Simulation summary

## Au3Rh3Sc2 (Pmmm)
r2SCAN results
highest Γ-point phonon frequency without LO–TO splitting: 224 cm^-1
lowest optic-mode frequency ω_opt,min: 85 cm^-1
ν(Sc) for oscillation in unison with its own images: 199.2 cm^-1

## Ti3Zr2Pb5O15 (Pmm2)
r2SCANh results
total magnetic moment per atom: 0.00 Bohr magnetons per atom

## half-Heusler ScAuSn (F-43m)
HSE06 results
calculated band-gap energy: 0.32 eV

## MnGa2Se4 (I-4)
HSE06, on the structure from r2SCAN, of the electrons alone, at long wavelengths results
birefringence δ: 0.033
refractive index n: 2.474

## Ga5Zn3Ba4 (P-6m2)
r2SCAN results
mean atomic volume: 28.7 A^3/atom

## chalcopyrite CdSnP2 (I-42d), start: r²SCAN
G0W0 from r2SCAN results
smallest direct energy gap from single-shot GW with r²SCAN orbitals and eigenvalues: 1.35 eV
energy difference between the lowest direct and fundamental quasiparticle gaps (G₀W₀, r²SCAN starting point): 0.00 eV
observed: band gap = 1.17 eV (chalcopyrite, direct, lowest interband transition A)

## Ta3O7F (Cmmm)
MPB, on r2SCAN with the gap of HSE06 results
smallest centre-to-centre separation of a waveguide pair at λ = 633 nm: 813 nm

## InGeTe3 (P-31m)
r2SCAN+rVV10 results
κ_L along c at 300 K (r2SCAN-BTE): 0.76 W/(m K)
mean free path above which phonons carry half of the heat at 300 K (Boltzmann transport, r²SCAN): 35.6 nm
proportion of heat-carrying phonon scattering due to four-phonon interactions in an r2SCAN BTE calculation at 300 K: 7.0 %
observed: InGeTe3 (R-3): thermal conductivity = 0.75 W/(m K) (polycrystal, 95% dense, 295 K, laser flash)

## Zr2Hf3Sc (P-62m), (11-20)-oriented surface
r2SCAN results
surface energy γ: 1.87 J m-2

## RbCOF3 (P21/c)
HSE06+D3 results
calculated band-gap energy: 8.25 eV

## Sr2Ge3O8 (P21/c)
r2SCAN0 results
total magnetic moment per atom: 0.00 Bohr magnetons per atom

## W3Ta (Immm), (010)-oriented surface
r2SCAN+rVV10 results
surface energy γ: 3.73 J m-2

## BaPd2SnAs (P4/nmm)
r2SCAN results
mean atomic volume: 22.5 A^3/atom

## NbEuLaSrO6 (P-1)
r2SCAN results
maximum atomic magnetic moment μ_max: 6.63 Bohr magnetons
volume magnetization μ_0M: 0.00 T
energy advantage of parallel spin alignment over the best alternative arrangement: -1 meV per magnetic atom

## Cu4GeO4 (P42/n)
strained cells' levels (r2SCAN, without spin-orbit coupling) results
hole deformation potential: 2.7 eV

## BeCdSe2 (I-42d), temperature: 600, bands: hse06, carriers: electrons, doping: 19
strained cells' stresses (r2SCAN) results
AMSET input longitudinal modulus: 103 GPa

## PtCaF6 (R-3)
r2SCAN results
density ρ: 4.95 g cm⁻³
formation energy ΔE_cp relative to the most competing phases: -96 meV atom⁻¹
atomization energy per atom: 4.22 eV per atom
observed: density = 4.86 g/cm³ (LiSbF6 type, powder)

## Ag6Si2O7 (P2/c), (110)-oriented surface
r2SCAN results
surface energy γ: 0.56 J m-2

## GaNbI8 (Cmcm), (111) surface
r2SCAN+U results
ionization potential (IP): 6.42 eV

## Cd2As3I (C2/c)
r2SCAN results
mean atomic volume: 27.2 A^3/atom
observed: volume = 26.35 Å³/atom (diffraction)

## MnY4S7 (Cm)
r2SCAN results
G-modulus: 37 GPa
elastic modulus: 96 GPa

## SrZrB2O6 (R-3)
r2SCAN+rVV10 results
formation energy: -3.21 eV per atom

## InNaSe2 (R-3m)
HSE06 results
calculated direct band gap: 2.12 eV

## TiGeO4 (Cmmm)
Boltzmann equation in r2SCAN results
proportion of κ_L due to wave-like phonon tunnelling at 300 K (Boltzmann equation, r2SCAN): 2.59 %
anisotropy factor κ_lat(max)/κ_lat(min) at T = 300 K from the BTE with the r2SCAN meta-GGA: 2.18
300 K lattice thermal conductivity (LTC) in the lowest-κ direction from r2SCAN Boltzmann transport calculations: 12.61 W/(m K)
r2SCAN BTE mode-averaged phonon linewidth normalized by frequency at 300 K: 2.40 %
avg. lattice thermal conductivity (LTC) at 300 K with the r2SCAN meta-GGA: 18.78 W/(m K)

## Mn3Rb2Br8 (R-3m)
r2SCAN+U+rVV10 results
calculated direct band gap: 3.50 eV

## NiMg3O4 (Pm-3m), temperature: 300, mass of: Ni, mass: 24.3
Boltzmann equation in the hybrid HSE06, with Ni's mass set to 24.3 results
HSE06-BTE average phonon linewidth normalized by frequency at 300 K with mass substitution on one element: 0.69 %
wave-like tunneling fraction of κ_L at 300 K from the HSE06 Boltzmann transport equation with one element's atomic mass altered: 1.74 %
Γ_4ph/Γ_total of heat-carrying modes (300 K, BTE, HSE06, modified mass for one element): 8.7 %
median mean free path for heat conduction at 300 K from the phonon Boltzmann equation with HSE06 and a modified mass for one element: 72.8 nm

## AlGaCu2S4 (I-4)
r2SCAN results
total magnetic moment per atom: 0.00 Bohr magnetons per atom

## ilmenite SnCdO3
HSE06+D3 results
formation energy: -1.54 eV per atom

## ReBa2O5 (Pnma)
r2SCAN results
mean atomic volume: 15.2 A^3/atom
observed: volume = 15.08 Å³/atom (diffraction)

## Mg3SeS2 (P-3m1), (01-13)-oriented surface
r2SCAN results
surface energy γ: 0.57 J m-2

## Rh3CaC (Pm-3m)
r2SCAN results
remark: the magnetic order is undecided
total magnetic moment per atom: 0.08 Bohr magnetons per atom

## Pd2Se (Pnma)
r2SCAN+rVV10, from the optical spectrum results
free-carrier plasma energy: 2.31 eV